Calculated properties

Q: What does M08-SO give for chalcopyrite zinc silicon diarsenide?
A: The calculated largest gap near EF is 3.358 eV and the calculated occupied-unoccupied gap is 3.358 eV.
When it is measured, the band gap is 1.7 eV.

Q: What does PET-OMat-S (machine-learned potential) give for an As-on-Sn substitution (As_Sn) in monoclinic Pd6SnBi2 [Cm] (1 in 4)?
A: The ΔE_sub is 1.1 eV.

Q: What does BEEF-vdW give for monoclinic Ta2VO6 [Cm]?
A: The total magnetic moment per atom is 0.3 Bohr magnetons per atom.

Task: estimate the r²SCAN+D4 result for a neutral vacancy on the Se sublattice (V_Se) (site 3 of 3) in rhombohedral Cd6ZnS4Se3 [R3m] (42-atom cell, from the pure elements) (remark: doubtful: it includes the strain energy of another functional's geometry).
Answer: E_f 3.0 eV

Q: What does rVV10 give for monoclinic Au2Cl3F [C2]?
A: The cell volume per atom is 23 A^3/atom.

Task: estimate the DFT (LDA) result for a neutral vacancy on the Sb sublattice (V_Sb) in hexagonal Y5Sb3 [P63/mcm] (32-atom cell, Sb-rich) (remark: doubtful: it includes the strain energy of another functional's geometry).
Answer: E_f 4.6 eV

Task: estimate the PBEsol+D3(BJ) result for a tetragonal AgZnGa(110) slab [I4mm] (12.2 Å film).
Answer: density of states within about 0.2 eV of the Fermi energy 0.291 states/eV per atom

Task: estimate the HISS result for a tetragonal Y5NiAu4(110) slab [P4/mmm] (5.0 Å film).
Answer: density of states within about 0.2 eV of the Fermi energy 0.762 states/eV per atom